compound; space group; system; functional; remark; calculated bandgap [eV]; experiment
KSn2Cl5; I4/mcm, no. 140; under an applied pressure of 4 GPa; HSE06 hybrid DFT; -; 3.62; -
wurtzite CdSe; P6_3mc, no. 186; ε_biax = +0.8% in the (11-20) plane; HSE06@PBE; -; 1.36; CdSe (P63mc): band gap 1.75 eV (n-type)
ordered Zr0.5Hf0.5SSe; P-3m1, no. 164; -; PBE+D3(BJ); doubtful: the gap is so narrow that the bands may be crossed or inverted; 0.04; -
hexagonal CsCdBr3; -; shear strain of +3.6% between the [11-20] and [1-100] directions; DFT (PBE); -; 2.89; unstrained CsCdBr3 (P63/mmc): optical gap 4.1 eV (experimental value quoted from earlier work)
ordered SrZr0.5Ti0.5O3; I4/m, no. 87; ε_biax = -3% in the (110) plane; DFT (PBEsol); -; 2.72; -
In4As3N; P-43m, no. 215; -; DFT (PBEsol); -; 0.00; -
4H diamond (C); P6_3/mmc, no. 194; +1.6% [0001] uniaxial strain, lateral dimensions fixed; DFT (PBEsol); -; 4.52; unstrained C (diamond, Fd-3m): band gap 5.48 eV (0 K)
RuFe3Si4; R3, no. 146; ε_biax = +1% in the (0001) plane; DFT (PBE); doubtful: the gap is so narrow that the bands may be crossed or inverted; 0.14; -
tetragonal SiS2; I-42d; +0.75% biaxial strain in the (001) plane; GW (G₀W₀@PBE); -; 4.13; -
In2Al2AsPSb2; Pmm2; -4.5% uniaxial strain along [100], other dimensions held; PBE0; doubtful: the run may have ended in a false, metastable or unconverged electronic or spin state; 0.33; -
ordered Ga0.5Al0.5N; P3m1, no. 156; under biaxial strain of -2.4% in the (0001) plane, other dimensions fixed; HSE06@PBE; -; 4.28; -
Li2MnO3; C2/m, no. 12; -; r2SCAN meta-GGA; not the ground state; 1.01; -